First-principles data

| compound | symmetry | case | observed | method | remark | result |
|---|---|---|---|---|---|---|
| ScGa2N3 | P3m1, #156 | - | - | PET-OMat-S (machine-learned potential) | - | mean atomic volume 13 Å³/atom |
| BaFBr | P4/nmm | on the lattice of BaFCl | unstrained BaFBr (P4/nmm): optical gap 7.6 eV (excitation spectrum threshold) | PBE0 | - | calculated E_gap 6.6 eV |
| SnSi5Ge5C | Pm, #6 | - | - | DFT-r2SCAN | - | near-Fermi-level density of states (DOS, window half-width ≈ 0.4 eV) 0.086 states/eV per atom |
| cubic gallium monoarsenide | - | - | volume 22.59 Å³/atom (diffraction) | PBEsol+D3(BJ) | - | mean atomic volume 23 Å³/atom |
| Co4AgCu3 | I4/mmm, #139 | - | - | SevenNet-l3i5 (machine-learned potential) | - | lowest ω_opt(Γ) (< 0 if imaginary) 96.23 1/cm |
| Si7C6Ge | R3m, #160 | at p = 1 GPa | - | rev-vdW-DF2 | doubtful | near-Fermi-level density of states (DOS, window half-width ≈ 0.4 eV) 0.130 states/eV per atom |
| AlB3N4 | C2/m, #12 | -0.5% (001) biaxial strain | - | rVV10 | doubtful: the cell may not be fully relaxed | conduction-band effective mass 0.81 m_0 |
| LaTiO2S | P4/mmm, #123 | - | - | PW91+U | - | mean atomic volume 16 Å³/atom |
| HfZrS4 | P-3m1 | at 4 GPa | - | PBE+D3(BJ) | - | length of lattice vector a 3.555 Å; c 10.93 Å; density ρ 5.522 g cm⁻³; average distance from each atom to its closest neighbor 2.524 Å; minimum first-shell coordination distance d_min of S 2.517 Å; distance from S to its farthest first-shell neighbor 2.531 Å |
| NiCoO2 | R-3m, #166 | lattice parameters set to PtCoO2 values | - | DFT-PBEsol | - | average distance from each atom to its closest neighbor 1.919 Å; average Ni-site bond length (2 nearest neighbors) 1.917 Å |
| δ′-NbN | P63/mmc | - | - | DFT-PBEsol | - | near-Fermi-level density of states (DOS, window half-width ≈ 0.2 eV) 0.208 states/eV per atom; mean Fermi velocity ⟨vF⟩ 4.580 10⁵ m/s |
| MgGe2SnTe5 | P3m1, #156 | -1.5% strain along the [0001] axis, no transverse cell relaxation | - | rev-vdW-DF2 | - | calculated E_gap 0.0 eV |